DFT results

A neutral vacancy on the Rh sublattice in RhPb2 (I4/mcm, No. 140) (24-atom cell) was studied in r²SCAN, where its average DOS within approximately ±0.4 eV of the Fermi level equals 0.556 states/eV per atom.
Within GGA-PBEsol, the (11-20) surface of Ga2NAs (R3m, No. 160) (7.1 Å film) is found to have an average nearest-neighbour interatomic distance of 2.044 Å, a slab thickness between the outermost nuclei of 6.630 Å and a shortest interatomic distance of 1.887 Å.
Within PBE+D3(BJ), a neutral Al antisite on the Sb site in InAlAsSb (R3m, No. 160) (28-atom cell) is found to have a calculated E_LUMO − E_HOMO of 0.000 eV.
The (010) surface of iron(III) niobate (Cmmm, No. 65) (13.4 Å film) was studied in GGA-PBEsol (remark: not the ground state), where its electron work function equals 6.2 eV.
Within HSE06@PBE, MoSeTe (P-6m2) is found to have a calculated largest energy gap near the Fermi level of 0.957 eV and a calculated E_LUMO − E_HOMO of 0.957 eV.
The (001) surface of rock salt scandium monosulfide (Fm-3m, No. 225) (15.4 Å film) was studied in GGA-PBE, where its calculated energy gap equals 0.0 eV. Experimentally, bulk ScS (Fm-3m) has a band gap of 0 eV (metallic, no gap).
A neutral native Ti interstitial in half-Heusler TiPtGe (48-atom cell) was studied in DFT-LDA (remark: doubtful: the moment doesn't fit the electron count, so bands are partly filled on this k-mesh), where its net spin magnetization integrated over the cell equals 2.218 μB and its maximum local spin moment equals 0.905 μB.
The (001) surface of FeB-type manganese monoboride (8.1 Å film) was studied in GGA-PBEsol, where its average nearest-neighbour interatomic distance equals 1.926 Å, its slab thickness between the outermost nuclei equals 6.939 Å and its shortest interatomic distance equals 1.702 Å.
Within HSE, the (11-20) surface of delafossite AgRhO2 (6.2 Å film) is found to have an IP of 5.4 eV.
Within HSE06@PBE, the (11-20) surface of Ga2PAs (P3m1, No. 156) (7.8 Å film) is found to have an IP of 5.7 eV.
The (100) surface of scandium tantalate (I-4m2, No. 119) (3.9 Å film) was studied in GGA-PBEsol, where its calculated minimum direct band gap equals 4.604 eV.
Within GGA-PBE, Mn on a lattice site in fcc technetium (1 in 27) is found to have an a of 3.861 Å, an average nearest-neighbor distance at the 12-coordinate dopant site of 2.720 Å and a relative change in volume per atom of -0.566 %.
A sheet of ScVTe10 (Amm2, No. 38) (2 layers) was studied in DFT-LDA (remark: doubtful), where its electron work function equals 4.8 eV.
A substitutional As impurity at the Se site (site 5 of 8) in Hg3Zn5Se8 (Pm, No. 6) (12.5% As) was studied in PW91, where its calculated E_LUMO − E_HOMO equals 0.000 eV.
GaAlAsBi (R3m, No. 160) was studied in DFT-LDA, where its average DOS within approximately ±0.2 eV of the Fermi level equals 0.100 states/eV per atom.
Within PBE+D3(BJ), the (010) surface of GaAl2P3 (Imm2, No. 44) (5.8 Å film) is found to have a calculated energy gap of 0.5 eV.
Within GGA-PBEsol, the (110) surface of periclase (magnesium oxide) (10.4 Å film) is found to have an electron affinity (EA) of 2.6 eV. In the lab, MgO (Fm-3m) shows an electron affinity of 1 eV.
Within GGA-PBE, the (100) surface of GaBP2 (P-4m2) (12.3 Å film) is found to have a calculated energy gap of 0.0 eV.
The (11-20) surface of Ga2Al3As5 (R3m) (6.1 Å film) was studied in GGA-PBE, where its IP equals 5.2 eV.
A substitutional C impurity at the N site (site 1 of 2) in beta-germanium nitride (P6_3/m, No. 176) (6.25% C) was studied in HSE06@PBE (remark: doubtful), where its calculated largest energy gap near the Fermi level equals 2.043 eV.
The (11-20) surface of Si2GeSn (P3m1, No. 156) (4.1 Å film, hydrogen-capped) was studied in GGA-PBE, where its distance between the slab's top and bottom atomic planes, not counting H equals 2.197 Å and its shortest distance between non-H atoms equals 2.355 Å.
Within GGA-PBE, the (010) surface of SnGe2Te3 (Cm, No. 8) (4.2 Å film) (remark: doubtful: it includes the strain energy of another functional's geometry) is found to have a surface energy per unit area of 0.2 J/m².
The (11-20) surface of BiCu (P6_3/mmc, No. 194) (6.6 Å film) was studied in WC (remark: doubtful), where its average DOS within approximately ±0.2 eV of the Fermi level equals 0.563 states/eV per atom.
The (11-20) surface of InAlN2 (P3m1) (8.3 Å film) was studied in r²SCAN, where its calculated minimum direct band gap equals 1.113 eV. When Al0.5In0.5N (alloy, wurtzite, P63mc) is measured, the optical gap is 2.56 eV (film, sputtered on sapphire, degenerate n-type 10^20-10^21 cm-3, Burstein-Moss shifted).
Within PET-MAD-S 1.6 (machine-learned potential), the (001) surface of Pd4Se (P-421c) (11.3 Å film) is found to have a surface energy per unit area of 1.3 J/m².
The (11-20) surface of Si2CGe (R3m, No. 160) (7.1 Å film) was studied in GGA-PBE, where its average DOS within approximately ±0.2 eV of the Fermi level equals 0.194 states/eV per atom.
Within r²SCAN, the (010) surface of HfTiMo2C4 (C2/m) (7.8 Å film) (remark: doubtful: it includes the strain energy of another functional's geometry) is found to have a surface energy per unit area of 3.2 J/m².
Within AM05, the (010) surface of HfTiN (Cmmm, No. 65) (7.5 Å film) is found to have an average DOS within approximately ±0.2 eV of the Fermi level of 0.930 states/eV per atom.
A neutral Sb antisite on the Te site (6-fold site) in alpha-antimony(III) telluride (under +2% of biaxial strain in the (0001) plane, 35-atom cell, Te-rich) was studied in r²SCAN+rVV10 (remark: doubtful: it includes the strain energy of another functional's geometry), where its formation energy equals 1.1 eV.
A neutral Al antisite on the Pt site in fluorite-type platinum dialuminide (48-atom cell) was studied in r²SCAN, where its mean outward displacement of first-shell atoms from the defect site equals 0.095 Å and its maximum atomic displacement in the host lattice equals 0.095 Å.
TaNbC2 (P-6m2, No. 187) was studied in LDA (VWN), where its average DOS within approximately ±0.4 eV of the Fermi level equals 0.753 states/eV per atom.
Within EAM (force field), the (010) surface of CoFe (Imma, No. 74) (4.0 Å film) is found to have a surface energy per unit area of 1.8 J/m².